Simulation summary

Crystal  Space group  System  Method  Remark  Result  experiment
AlIn5P3As3  Pm  -  GGA-PBEsol  -  hole eff. mass (directional harmonic avg.) 0.083 m₀; ΔH_mix relative to In2PAs (Pm) and Al2PAs (Pm) 8.022 meV atom⁻¹  -
chalcopyrite CuTlSe2 (110)  -  d_slab = 6.2 Å  HSE  -  calculated direct gap Eg,dir 0.838 eV  -
Sc3Hf3FeTe2  Amm2  -  GGA-PBE  -  calculated Eg 0.00 eV  -
AgCu  R-3m  (11-20) surface, 8.3 Å film  EAM (force field)  -  specific surface energy 1.27 J m-2  -
3R-Ta2CS2  R-3m  -  PBE+D3(BJ)  -  length of lattice vector a 3.259 angstrom; lattice constant c 25.12 angstrom; volumetric mass density 9.444 g/cm^3; mean nearest-neighbor separation 2.327 angstrom; average interlayer spacing 8.374 angstrom  a = 3.276, c = 25.62 Å (3-layer polytype, powder)
HfSSe  P3m1  two-dimensional crystal, 3L  PBE+D3(BJ)  -  hole eff. mass (directional harmonic avg.) 0.211 m₀  -
PbMgSeTe  R3m  Al substituting for Pb, 1 in 7  r2SCAN+rVV10  -  calculated largest energy gap near the Fermi level 0.593 eV; calculated energy separation between the highest filled and lowest empty states 0.000 eV  -
Ta10Ge3Si3  Fmm2  neutral Ta vacancy (next to 2 Ge, 3 Si and 6 Ta), 32-atom cell  revTPSS  -  density of states within about 0.4 eV of the Fermi energy 0.364 states/eV per atom  -
ordered NiGe0.5Si0.5  Pmm2  -  GGA-PBE  -  length of lattice vector a 3.205 angstrom; unit-cell parameter b 3.266 angstrom; lattice constant c 4.802 angstrom; volumetric mass density 7.206 g/cm^3; mean nearest-neighbor separation 2.368 angstrom; shortest interatomic distance 2.337 angstrom  -
germanium triphosphide (10-11)  R-3m  d_slab = 15.4 Å  GGA-PBEsol  -  specific surface energy 0.57 J m-2  -
ordered Sc0.8In0.2N  C2/m  -  GGA-PBEsol  -  calculated direct gap Eg,dir 1.288 eV  -
TiZr2S6  -  two-dimensional crystal  HSE  -  ionisation energy 6.65 eV  -
ordered Sn0.5Si1.5GeN4  Pm  -  GGA-PBEsol  -  V/N 11.9 Å³/atom  -
ordered Mg0.5Cd0.5Se  R3m  -  GGA-PBEsol  -  V/N 27.2 Å³/atom  -
VW2Si6  Immm  -  MACE-MPA-0 (machine-learned potential)  without LO-TO splitting  maximum zone-center phonon frequency (no LO-TO splitting) 391 cm⁻¹  -
Pd6GeSi2  P3  Al substituting for Si (site 1 of 2), 1 in 6  r²SCAN  doubtful: it includes the strain energy of another functional's geometry  substitutional energy -0.46 eV  -
In2Ga3AlSb6  P3m1  substitutional S on the Sb site (S_{Sb}) (site 6 of 6), 1 out of 18  r²SCAN  -  substitutional energy -0.01 eV  -
ordered GeSe1.5S0.5  P1  -  DFT-LDA  -  hole eff. mass (directional harmonic avg.) 2.649 m₀  -
BaSrCaMoO6  F-43m  -  r²SCAN  -  ΔH_mix relative to Ba2CaMoO6 (Fm-3m) and Sr2CaMoO6 (Fm-3m) 3.165 meV atom⁻¹  -
BaTeO3  P21/m  (001) surface, 13.5 Å film  GGA-PBEsol  -  ionisation energy 5.14 eV  -
wurtzite MgO  P63mc  (11-20) surface, 8.3 Å film  revPBE+D3(BJ)  doubtful: it includes the strain energy of another functional's geometry  specific surface energy 1.96 J m-2  MgO (Fm-3m): surface energy = 1.2 J/m² (experimental)
Heusler LiPd2Ge  -  neutral Pd vacancy defect (Vac_{Pd}), relative to the pure elements, supercell of 32 atoms  DFT-LDA  doubtful: it includes the strain energy of another functional's geometry  defect formation enthalpy ΔHf 0.91 eV  -
ZrTa2Nb3N6  Pm  -  GGA-PBEsol  -  V/N 10.6 Å³/atom  -
ilmenite-type zinc metagermanate  R-3  neutral Zn vacancy defect (Vac_{Zn}), supercell of 40 atoms  r²SCAN  -  total magnetization of the cell 2 μ_B; maximum spin magnetic moment on a single atom 0.163 μ_B  -